Simulation summary

SrPd<sub>2</sub>In (space group P6<sub>3</sub>/mmc, no. 194) (+0.5% uniaxial deformation along [11-20]) was studied in r2SCAN meta-GGA, where its volume equals 23.8 Å³/atom.

Within HSE06 hybrid DFT, MgBi<sub>4</sub>O<sub>8</sub> (space group P-1, no. 2) ((001) in-plane biaxial strain of +1%) is found to have a volume of 15.5 Å³/atom.

Within PET-OMat-S+D3(BJ) (machine-learned potential), Cd<sub>3</sub>ZnSe<sub>4</sub> (space group R3m, no. 160) (pressure: 2 GPa) is found to have a volume of 26.2 Å³/atom.

LN-type zinc metatitanate was studied in rigid-ion Morse (force field), where its volume equals 10.1 Å³/atom.

K<sub>3</sub>ZnF<sub>6</sub> (space group P-1, no. 2) was studied in DFT (PBEsol), where its volume equals 16.3 Å³/atom.

Within r2SCAN meta-GGA, Ag3Au2Sn (space group C2) is found to have a volume of 18.3 Å³/atom.

Within DFT (PBEsol), LaAgGa<sub>6</sub> (space group P4/mmm, no. 123) is found to have a volume of 19.3 Å³/atom.

Within DFT (PBEsol), Sr<sub>2</sub>Mn<sub>2</sub>OSe<sub>2</sub>F<sub>2</sub> (space group I4/mmm, no. 139) (pressure: 12 GPa) is found to have a volume of 14.1 Å³/atom.

TaWNbRu (space group F-43m, no. 216) was studied in r2SCAN meta-GGA, where its volume equals 16.2 Å³/atom.

Within HSE06 hybrid DFT, barium aluminum oxide (space group P6<sub>3</sub>22, no. 182) (+1.5% uniaxial deformation along [1-100]) is found to have a volume of 15.0 Å³/atom. Measurements on unstrained BaAl2O4 (P6322) find a volume of 14.82 Å³/atom (diffraction).

Mo<sub>2</sub>P<sub>3</sub> (space group P-6m2, no. 187) ((0001) in-plane biaxial strain of +2.25%) was studied in DFT (PBEsol), where its volume equals 15.7 Å³/atom.

V<sub>4</sub>TiC<sub>4</sub> (space group I4/m, no. 87) was studied in HSE06 hybrid DFT, where its volume equals 9.9 Å³/atom.

vacancy-ordered double perovskite caesium titanium bromide was studied in SCAN, where its volume equals 34.5 Å³/atom.

Within r2SCAN meta-GGA, LaAu<sub>2</sub>GeSi (space group I4mm, no. 107) is found to have a volume of 20.3 Å³/atom.

Within GAM, Al<sub>4</sub>N<sub>3</sub>P (space group Cm, no. 8) is found to have a volume of 12.8 Å³/atom.

Zr3AuAl3Si2 (space group P-62m) was studied in PET-OMat-S (machine-learned potential), where its volume equals 17.5 Å³/atom.

Within DFT (PBEsol), pyrochlore Lu2Ti2O7 (space group Fd-3m) (-0.5% uniaxial strain along [001]) is found to have a volume of 11.2 Å³/atom.

Ta4Al (space group I4/m) was studied in EAM (force field) (remark: doubtful: it relaxed to a cell whose proportions differ from the given one's by over 8%), where its volume equals 18.2 Å³/atom.

Within SCAN+rVV10, GaAl<sub>3</sub>AsP<sub>3</sub> (space group P3m1, no. 156) is found to have a volume of 20.9 Å³/atom.

half-Heusler TiPtGe (space group F-43m, no. 216) was studied in SCAN+rVV10, where its volume equals 17.1 Å³/atom.

YSc<sub>2</sub>InN (space group P4/mmm, no. 123) was studied in DFT (PBEsol), where its volume equals 18.7 Å³/atom.

Within SevenNet-l3i5 (machine-learned potential), BaCaCdO<sub>3</sub> (space group Cmcm, no. 63) is found to have a volume of 18.9 Å³/atom.

ScInPbI<sub>6</sub> (space group P312, no. 149) was studied in DFT-LDA, where its volume equals 39.2 Å³/atom.

Within rVV10, GeSn<sub>10</sub>C (space group P3m1, no. 156) is found to have a volume of 33.0 Å³/atom.